{"formula": "rock salt RbCl", "sg": "Fm-3m, no. 225", "xc": "PBE+D3(BJ)", "volume per atom [Å3/atom]": 36, "observed": "volume 35.60 Å³/atom (diffraction)"}
{"formula": "Cu1 Ir1", "sg": "P4/mmm, no. 123", "xc": "r2SCAN", "E_form [eV per atom]": 0.3}
{"formula": "In3 Pd2", "sg": "P-3m1, no. 164", "xc": "PET-OMAD-S (machine-learned potential)", "elastic tensor component C44 [GPa]": 35.05, "isotropic Poisson ratio (VRH)": 0.338, "longitudinal sound velocity vl (polycrystalline) [km s⁻¹]": 3.994, "transverse wave speed cT in a polycrystalline solid [km s⁻¹]": 1.977, "elastic Debye temperature θD [K]": 244.9}
{"formula": "NaCl-type KH", "case": "cell parameters taken from RbH", "xc": "rSCAN", "effective mass of electrons [m0]": 0.54}
{"formula": "hexagonal diamond Si", "sg": "P63/mmc, no. 194", "case": "pressure: 4 GPa", "xc": "HSE06", "calculated E_gap [eV]": 0.9, "observed": "Si (4-layer polytype, P63/mmc) at ambient pressure: band gap 1.2 eV (optical transmission)"}
{"formula": "RuCu2Al", "sg": "Fm-3m", "xc": "PET-OMAD-S (machine-learned potential)", "volume per atom [Å3/atom]": 12}
{"formula": "As1 Ga1 In1 Sb1", "sg": "P4mm, no. 99", "xc": "r2SCAN+D3(BJ)", "D(E) averaged from about 0.2 eV below to about 0.2 eV above EF [states/eV per atom]": 0.336, "average electron speed at the Fermi level [10⁵ m/s]": 8.556}
{"formula": "body-centered cubic Nb", "xc": "EAM (force field)", "volume per atom [Å3/atom]": 18, "observed": "volume 17.98 Å³/atom (diffraction)"}
{"formula": "Ga1 In1 P2", "sg": "P-4m2, no. 115", "xc": "MS2", "volume per atom [Å3/atom]": 23}
{"formula": "C2 N1 Ta1 Ti2", "sg": "P-3m1, no. 164", "xc": "PBEsol", "softest optical mode frequency at q = 0 (negative if unstable) [1/cm]": 153.8, "phonon-induced electrical resistivity parallel to the basal plane at 300 K [μΩ-cm]": 14.90, "ρph(300 K) along c [μΩ-cm]": 16.29, "electron-phonon interaction constant lambda": 0.539, "electron MFP at 300 K [nm]": 5.802}
{"formula": "Cu3 Pd3 Sn2", "sg": "P-6m2, no. 187", "case": "cell parameters taken from Ni3Cu3Sn2", "xc": "PBE", "D(E) averaged from about 0.2 eV below to about 0.2 eV above EF [states/eV per atom]": 0.391}
{"formula": "zinc blende BAs", "xc": "PBEsol", "relative permittivity εr (electronic contribution, averaged over directions)": 9.796, "static refractive index n(0) averaged over directions": 3.130, "birefringence (ne − no)": 0.000, "observed": "refractive index 3.04 (zincblende, at 908 nm)"}
{"formula": "AlB2-type NbB2", "sg": "P6/mmm, no. 191", "xc": "PBE", "D(E) averaged from about 0.4 eV below to about 0.4 eV above EF [states/eV per atom]": 0.346}
{"formula": "wurtzite ZnS", "sg": "P63mc", "case": "-3% uniaxial strain along [0001]", "xc": "r2SCAN", "effective mass of electrons [m0]": 0.20, "observed": "unstrained ZnS (P63mc): electron mass 0.28 m_e (experimental value quoted from Madelung's 1992 compilation)"}
{"formula": "AuGa2", "sg": "Fm-3m", "case": "+3% biaxial strain in the (001) plane", "xc": "PET-OMat-S (machine-learned potential)", "volume per atom [Å3/atom]": 20, "observed": "unstrained AuGa2 (Fm-3m): volume 18.57 Å³/atom (diffraction)"}
{"formula": "O3-NaScO2", "xc": "PBEsol", "harmonic average of the effective mass of holes over crystal directions [m0]": 0.970}
{"formula": "MgO", "sg": "Fm-3m", "case": "+1.6% uniaxial strain along [001], other dimensions held", "xc": "rigid-ion Morse (force field)", "E_strained − E_unstrained [meV/atom]": 2.091, "uniaxial stress (+ tensile, − compressive) [GPa]": 4.242}
{"formula": "Li2 O1", "sg": "Fm-3m, no. 225", "case": "-3% (001) biaxial strain, out-of-plane dimension fixed", "xc": "LDA", "calculated E_gap [eV]": 4.9, "observed": "unstrained Li2 O1 (Fm-3m): band gap 8.0 eV (single crystal)"}
{"formula": "B2 RuGa", "sg": "Pm-3m", "xc": "r2SCAN", "bulk modulus B0 [GPa]": 226}
{"formula": "rhombohedral KNbO3", "sg": "R3m, no. 160", "case": "-2.25% equibiaxial strain in (0001)", "xc": "RPBE", "remark": "doubtful", "harmonic average of the effective mass of holes over crystal directions [m0]": 1.839}
{"formula": "C1 Ti1 V1", "sg": "R3m, no. 160", "xc": "r2SCAN", "ρλ figure of merit for basal-plane transport [10⁻¹⁶ Ω m²]": 10.11, "ρλ along the c-axis [10⁻¹⁶ Ω m²]": 7.676}
{"formula": "B1 Li1 O4 Si1", "sg": "I-4, no. 82", "case": "-0.8% equibiaxial strain in (001)", "xc": "PBEsol", "unit cell dimension a [Å]": 4.372, "unit cell dimension c [Å]": 6.886, "density [g/cm³]": 2.772, "⟨dNN⟩ [Å]": 1.572, "shortest Li–X distance (X in the first shell) [Å]": 2.000, "largest Li–ligand distance in the first coordination shell [Å]": 2.000, "observed": "unstrained B1 Li1 O4 Si1 (I-4): a = 4.379, c = 6.778 Å (single crystal, single-crystal diffraction)"}
{"formula": "δ-AuSn", "sg": "P63/mmc, no. 194", "xc": "PW91", "D(E) averaged from about 0.2 eV below to about 0.2 eV above EF [states/eV per atom]": 0.325, "average electron speed at the Fermi level [10⁵ m/s]": 11.53}
{"formula": "rock salt SnSb", "sg": "Fm-3m, no. 225", "xc": "PET-OMAD-S (machine-learned potential)", "bulk modulus B0 [GPa]": 55}
{"formula": "Sr1 Zn5", "sg": "P6/mmm, no. 191", "xc": "r2SCAN", "volume per atom [Å3/atom]": 18, "observed": "Sr1 Zn5 (Pnma): volume 19.59 Å³/atom (diffraction)"}
{"formula": "Au1 Cu6 Pd1", "sg": "Fm-3m, no. 225", "xc": "EAM (force field)", "bulk modulus B0 [GPa]": 113}
{"formula": "famatinite-type InGa3P4", "xc": "PBEsol", "unit cell dimension a [Å]": 5.547, "unit cell dimension c [Å]": 11.07, "density [g/cm³]": 4.365, "⟨dNN⟩ [Å]": 2.377}
{"formula": "Cu3 Pt1", "sg": "Pm-3m, no. 221", "xc": "PBEsol", "remark": "doubtful", "D(E) averaged from about 0.2 eV below to about 0.2 eV above EF [states/eV per atom]": 0.474, "average electron speed at the Fermi level [10⁵ m/s]": 5.085}
{"formula": "zinc blende InP", "case": "uniaxial strain ∥ [001]: +1.5%, transverse dimensions constant", "xc": "GFN1-xTB (tight binding)", "E_strained − E_unstrained [meV/atom]": 1.677, "uniaxial stress (+ tensile, − compressive) [GPa]": 1.328}
{"formula": "alpha-Sn", "case": "+1% (001) biaxial strain, out-of-plane dimension fixed", "xc": "PBEsol", "remark": "without LO-TO splitting", "maximum zone-center phonon frequency (no LO-TO splitting) [1/cm]": 179, "observed": "Sn (alpha (diamond cubic), Fd-3m): highest zone-centre phonon 196.7 cm⁻¹ (film, 300 K, Raman mapping)"}
{"formula": "zinc blende BP", "case": "+3% equibiaxial strain in (001)", "xc": "PBEsol", "polycrystalline shear modulus in the Voigt-Reuss-Hill approximation [GPa]": 152.1, "Hill-averaged Young's modulus [GPa]": 336.2, "E_strained − E_unstrained [meV/atom]": 23.69, "mean in-plane normal stress in the tension-positive convention [GPa]": 10.52, "isotropic Poisson ratio (VRH)": 0.105, "observed": "unstrained BP (F-43m): shear modulus 136 GPa, Young's modulus 324 GPa, Poisson's ratio 0.19"}
{"formula": "rock-salt CaTe", "sg": "Fm-3m", "xc": "PBEsol on HSE06 bands + spin-orbit coupling", "one-third of the trace of the electron mobility tensor at 300 K [cm²/Vs]": 94.33, "300 K electron mobility averaged within the strain plane [cm²/Vs]": 94.33, "μn (300 K, normal to strain plane) [cm²/Vs]": 94.33, "μp at 300 K (isotropic average) [cm²/Vs]": 77.05, "mean in-plane hole mobility at 300 K (plane of strain) [cm²/Vs]": 77.05, "300 K hole mobility in the direction normal to the strained plane [cm²/Vs]": 77.05}